{"formula": "AlB2-type ZrB₂", "sg": "P6/mmm", "xc": "PBE", "volume per atom [A^3/atom]": 10.3, "expt.": "volume 10.18 Å³/atom (diffraction)"}
{"formula": "rock-salt PbTe", "sg": "Fm3̄m", "xc": "PBE", "volume per atom [A^3/atom]": 35.3, "expt.": "volume 33.36 Å³/atom (120 K, diffraction)"}
{"formula": "AlN", "sg": "F4̄3m", "xc": "PBE", "volume per atom [A^3/atom]": 10.6, "expt.": "AlN (P63mc): volume 10.43 Å³/atom (diffraction)"}
{"formula": "Nb₂C", "sg": "P3̄m1", "xc": "LDA", "volume per atom [A^3/atom]": 13.6}
{"formula": "ZnTe", "sg": "F4̄3m", "case": "at a pressure of 3 GPa", "xc": "PBEsol", "volume per atom [A^3/atom]": 26.5, "expt.": "ZnTe (F-43m) at ambient pressure: volume 28.22 Å³/atom (diffraction)"}
{"formula": "Be₂C", "sg": "Fm3̄m", "case": "at a pressure of 15 GPa", "xc": "PET-OMAD-S (machine-learned potential)", "volume per atom [A^3/atom]": 6.3, "expt.": "Be2C (Fm-3m) at ambient pressure: volume 6.77 Å³/atom (diffraction)"}
{"formula": "fluorite-type NiSi₂", "case": "ε_[001] = -1.5%, uniaxial", "xc": "PBE", "volume per atom [A^3/atom]": 13.4, "expt.": "unstrained NiSi2 (Fm-3m): volume 13.17 Å³/atom (diffraction)"}
{"formula": "delta-Al3Ni2", "sg": "P-3m1", "xc": "SevenNet-l3i5 (machine-learned potential)", "volume per atom [A^3/atom]": 13.8}
{"formula": "GaAl2N3", "sg": "I-4m2", "xc": "PBEsol", "volume per atom [A^3/atom]": 10.8}
{"formula": "cubic BaF₂", "sg": "Fm3̄m", "case": "ε_[110] = -1.5%, uniaxial", "xc": "PET-OMAD-S (machine-learned potential)", "volume per atom [A^3/atom]": 19.4, "expt.": "unstrained BaF2 (Fm-3m): volume 19.86 Å³/atom (diffraction)"}
{"formula": "ordered Al₀.₇₅In₀.₂₅P", "sg": "P4̄3m", "xc": "GFN1-xTB (tight binding)", "volume per atom [A^3/atom]": 22.7}
{"formula": "TaNb₂CN₂", "sg": "P3m1", "xc": "PBEsol", "volume per atom [A^3/atom]": 10.8}
{"formula": "wurtzite CdTe", "sg": "P63mc", "xc": "LDA", "volume per atom [A^3/atom]": 32.6, "expt.": "CdTe (F-43m): volume 34.01 Å³/atom (diffraction)"}
{"formula": "AgAl", "sg": "P3m1", "xc": "PBEsol", "volume per atom [A^3/atom]": 16.3, "expt.": "AgAl (R-3m): volume 17.18 Å³/atom (diffraction)"}
{"formula": "LaH3", "sg": "Fm-3m", "xc": "PBEsol", "volume per atom [A^3/atom]": 10.4}
{"formula": "B₂AsSb", "sg": "P4̄m2", "xc": "PBEsol+D3(BJ)", "volume per atom [A^3/atom]": 15.2}
{"formula": "zinc-blende BP", "case": "at a pressure of 10 GPa", "xc": "PBE+D3", "volume per atom [A^3/atom]": 11.2, "expt.": "BP (F-43m) at ambient pressure: volume 11.77 Å³/atom (diffraction)"}
{"formula": "3C-SiC", "sg": "F-43m", "case": "+1% biaxial strain in the (001) plane", "xc": "GFN1-xTB (tight binding)", "volume per atom [A^3/atom]": 11.4, "expt.": "unstrained SiC (F-43m): volume 10.35 Å³/atom (diffraction)"}
{"formula": "rock-salt ZrC", "sg": "Fm3̄m", "case": "at a pressure of 2 GPa", "xc": "PBEsol", "volume per atom [A^3/atom]": 12.6, "expt.": "ZrC (Fm-3m) at ambient pressure: volume 12.98 Å³/atom (298 K, diffraction)"}
{"formula": "LaAuGe", "sg": "P6₃mc", "xc": "PBE", "volume per atom [A^3/atom]": 24.1, "expt.": "volume 23.45 Å³/atom (diffraction)"}
{"formula": "AuCu3-type YPt₃", "xc": "r2SCAN", "volume per atom [A^3/atom]": 17.2, "expt.": "volume 16.84 Å³/atom (diffraction)"}
{"formula": "TaW", "sg": "P4/nmm", "case": "SL with (m, n) = (4, 4)", "xc": "EAM (force field)", "volume per atom [A^3/atom]": 16.8}
{"formula": "Nowotny–Juza LiZnAs", "case": "at a pressure of 16 GPa", "xc": "PBEsol+U", "volume per atom [A^3/atom]": 14.0}
{"formula": "O3-LiCoO₂", "case": "biaxially strained by -2% in the (101̄0) plane", "xc": "PET-OMAD-S+D3(BJ) (machine-learned potential)", "volume per atom [A^3/atom]": 7.5, "expt.": "unstrained LiCoO2 (R-3m): volume 8.04 Å³/atom (298 K, diffraction)"}
{"formula": "AgNi", "sg": "P3̄m1", "xc": "PBEsol", "volume per atom [A^3/atom]": 13.7}
{"formula": "Hf₂CuAl", "sg": "Fm3̄m", "xc": "PET-MAD-S 1.6 (machine-learned potential)", "volume per atom [A^3/atom]": 17.6}
{"formula": "NbAl", "sg": "I4₁/amd", "xc": "PET-MAD-S 1.6 (machine-learned potential)", "volume per atom [A^3/atom]": 16.7}
{"formula": "cubic SrCl₂", "case": "ε_[111] = -4.5%, uniaxial", "xc": "r2SCAN", "volume per atom [A^3/atom]": 28.2, "expt.": "unstrained SrCl2 (Fm-3m): volume 28.30 Å³/atom (diffraction)"}
{"formula": "ordered Sc₀.₅Al₀.₅N", "sg": "P3m1", "xc": "PET-OMat-S (machine-learned potential)", "volume per atom [A^3/atom]": 12.6}
{"formula": "NaTaN₂", "sg": "R3̄m", "case": "biaxially strained by -1.6% in the (112̄0) plane", "xc": "PET-OMAD-S (machine-learned potential)", "volume per atom [A^3/atom]": 11.5}
{"formula": "hexagonal diamond Si", "sg": "P63/mmc", "xc": "PBE", "volume per atom [A^3/atom]": 20.5, "expt.": "Si (Fd-3m): volume 20.02 Å³/atom (298 K, diffraction)"}
{"formula": "Cs₂NaVCl₆", "sg": "Fm3̄m", "xc": "r2SCAN", "volume per atom [A^3/atom]": 27.6, "expt.": "volume 27.72 Å³/atom (296 K, diffraction)"}